First-principles data

1. Mo4Nb (#139): DFT (r2SCAN) (remark: doubtful) density of states within about 0.2 eV of the Fermi level 0.757 states/eV per atom
2. Nb7ZrN8 (#12), -1% isotropic strain within the (010) plane: PET-OMAD-S (machine-learned potential) energy relative to the unstrained cell 2.862 meV/atom, mean in-plane stress, positive in tension -4.481 GPa
3. Hg2BaAs2 (#139), uniaxially strained by -2.4% along [110]: PET-OMAD-S (machine-learned potential) volume 25.4 Å³/atom
4. rock-salt SrSe (Fm-3m): optB88-vdW calculated band gap 2.53 eV; vs measured: band gap 3.81 eV (single crystal, optical spectra)
5. Ti2PbBaO6 (#123): DFT (PBE) volume 12.8 Å³/atom
6. GeSi3 (P3m1): MACE-MPA-0 (machine-learned potential) bulk modulus 81 GPa
7. NbAlO4 (#115), external pressure of 10 GPa: DFT (PBE) calculated smallest direct gap 2.296 eV
8. ZrWS3Se (P3m1): r²SCAN+rVV10 density of states within about 0.2 eV of the Fermi level 0.213 states/eV per atom